Simulation summary

Cu2Sb-type Fe2As
functional: GGA-PBE
electronic DOS in a window of about ±0.2 eV centered on the Fermi energy: 0.921 states/eV per atom
spin polarization near EF: -71.04 %
maximum local spin moment: 2.498 μ_B
observed: ordered moment 1.28 μB (Cu2Sb type, for Fe, site M(I))

YIn3N4 in R-3m
functional: GGA-PBE
calculated direct gap Eg,dir: 0.539 eV

cubic Sr2ZrSnO6 in Fm-3m
functional: HSEsol
calculated direct gap Eg,dir: 5.727 eV

rhombohedral C in R-3m, initial symmetry R-3m, configuration 2
functional: optB88-vdW
mean atomic volume: 8.9 Å³ per atom
observed: C (Fd-3m): volume 5.67 Å³/atom (323 K, diffraction)

zinc-blende ZnTe, -3% (110) biaxial strain, out-of-plane dimension fixed
functional: GW (G0W0@PBE)
calculated bandgap: 2.20 eV
observed: unstrained ZnTe (zincblende, F-43m): band gap 2.3 eV

rhombohedral In5P2As2Sb in R3m
functional: LDA
mean atomic volume: 27.6 Å³ per atom

tetragonal SrCaTi2O6 in P4/mmm
functional: rigid-ion Morse (force field)
mean atomic volume: 11.7 Å³ per atom

Cu2PbGeS4 in I-4, +2.4% biaxial strain in the (001) plane, other dimensions held
functional: GGA-PBEsol
calculated bandgap: 0.44 eV
observed: unstrained Cu2PbGeS4 (trigonal): band gap 1.55 eV

SnO, two-dimensional crystal, in-plane uniaxial ε = +2%, ⊥ shortest lattice translation
functional: HSE06@PBE
calculated direct gap Eg,dir: 3.547 eV

rhombohedral AlBSb2 in R3m
functional: GGA-PBE
electronic DOS in a window of about ±0.2 eV centered on the Fermi energy: 0.032 states/eV per atom

InGa3Se4 in P3m1
functional: r²SCAN
effective mass of electrons: 0.12 mₑ

CeLaTe6, sheet, -1% biaxial strain in its plane
functional: GGA-PBEsol
avg. NN distance rNN: 3.118 Å
z_max − z_min of the atomic positions: 9.241 Å
minimum first-shell distance around La: 3.206 Å

orthorhombic Fe2CoPt3Ni2 in Pmmm
functional: MACE-MPA-0 (machine-learned potential)
remark: without LO-TO splitting
highest-frequency Γ mode without LO–TO splitting: 240 1/cm

cubic Re2Fe21C6 in Fm-3m
functional: GGA-PBE
magnetic moment per atom: 1.18 μB/atom

Pb5SeTe4 in R-3m, -3% uniaxial strain along [11-20]
functional: LAK
remark: doubtful
direction-averaged hole mass mh (harmonic mean): 0.115 mₑ

hexagonal WMoSe2Te2 in P-6m2, uniaxial strain ε = +1% along [11-20]
functional: rev-vdW-DF2
unit cell dimension c: 13.59 Å
density: 8.334 g cm⁻³
avg. NN distance rNN: 2.638 Å
minimum first-shell distance around Te: 2.709 Å
d_max from Te to its first coordination shell: 2.715 Å
average transverse strain: -0.208 %

tetragonal Ag2CuAl9 in P4/mmm, +0.8% equibiaxial strain in (001)
functional: GGA-PBEsol
electronic DOS in a window of about ±0.4 eV centered on the Fermi energy: 0.362 states/eV per atom
total energy per atom referenced to zero strain: 1.312 meV per atom
average in-plane stress (σxx + σyy)/2 (tensile > 0): 1.245 GPa

tetragonal GeSc2Se2Te2 in I-4m2, +1.6% equibiaxial strain in (001)
functional: GGA-PBE
mean atomic volume: 27.5 Å³ per atom

monoclinic PdNiIn2 in P21/m
functional: GGA-PBE
calculated bandgap: 0.00 eV

orthorhombic Zr3Ag3Hg2 in Pmm2
functional: r²SCAN
electronic DOS in a window of about ±0.2 eV centered on the Fermi energy: 0.549 states/eV per atom

Ni4GeSi3 in R3
functional: GGA-PBE
mean atomic volume: 12.0 Å³ per atom

NiSi in Pmmn, +1.2% biaxial strain in the (100) plane
functional: SCAN
calculated bandgap: 0.00 eV
observed: unstrained NiSi (Pnma): band gap 0 eV (a metal, no gap)

rhombohedral AuCrO2 in R-3m
functional: r²SCAN
remark: not the ground state
magnetic moment per atom: 0.75 μB/atom

trigonal In6As5N in P31m
functional: GFN1-xTB (tight binding)
mean atomic volume: 25.5 Å³ per atom